DFT results

With PBE, we obtain for a two-dimensional crystal of ordered W0.5Mo0.5Te2 (-2.4% biaxial strain in its plane) a conduction band minimum below the vacuum level of 3.6 eV. Calculations on Bi2FeAlO6 [R3] (+3% biaxial strain in the (0001) plane, other dimensions held) with PBEsol (remark: not the ground state) yield a maximum site-projected spin moment of 3.941 μ_B and a direction-averaged in-plane stress σip (positive for tension) of 9.825 GPa. Calculations on ordered Ca2AsCl0.2Br0.8 [R-3m] with PBEsol yield a ρ of 3.463 g/cc, a mean nearest-neighbour distance of 2.937 angstrom, a cell length a of 4.261 angstrom, a c lattice constant of 103.4 angstrom and an average distance from the Ca site to its 6 nearest neighbors of 3.012 angstrom. With AM05, we obtain for Ba3Al2Sn2 [Immm] (+2.4% biaxial strain in the (001) plane) a density of electronic states g(E) within roughly 0.2 eV on either side of the Fermi level of 0.373 states/eV per atom. In the lab, unstrained ZnGeAs2 (I-42d) shows a volume of 22.40 Å³/atom (diffraction). Calculations on chalcopyrite ZnGeAs2 [I-42d] (+0.5% uniaxial strain along [001]) with PBE+D3(BJ) yield a V/N of 23 Å3/atom. Experiment gives Ga1.5Al0.5O3 (alloy, monoclinic beta, C2/m) a band gap of 5.15 eV (film, XPS energy loss onset). Calculations on ordered Ga1.5Al0.5O3 [R3] (-1% biaxial strain in the (0001) plane) with HSE06@PBE yield a calculated Eg^dir of 4.959 eV. Calculations on Mg2ZrGeO6 [R3] with MACE-MPA-0 (machine-learned potential) yield a Hill-averaged shear modulus GH of 79.50 GPa, a VRH Young's modulus of 202.1 GPa, a second-order elastic constant C11 of 273.0 GPa, a second-order elastic constant C12 of 113.6 GPa, a second-order elastic constant C13 of 79.01 GPa and a second-order elastic constant C33 of 241.8 GPa. Calculations on VAlO3 [R32] with PBEsol+U (remark: doubtful: the cell isn't fully relaxed) yield a magnetic moment per atom of 0.4 Bohr magnetons per atom. Calculations on VWSi4 [C2/m] with AM05 yield a density of electronic states g(E) within roughly 0.2 eV on either side of the Fermi level of 0.326 states/eV per atom. With LAK, we obtain for FeCo7 [Cmm2] a magnetic moment per atom of 1.9 Bohr magnetons per atom. With PBEsol, we obtain for ordered Ba0.5Sr0.5HfO3 [P4/mmm] an enthalpy of formation of -3.5 eV atom⁻¹. Calculations on a two-dimensional crystal of ordered In2S0.5Se2.5 with PBEsol yield an E_vac − E_VBM of 6.2 eV.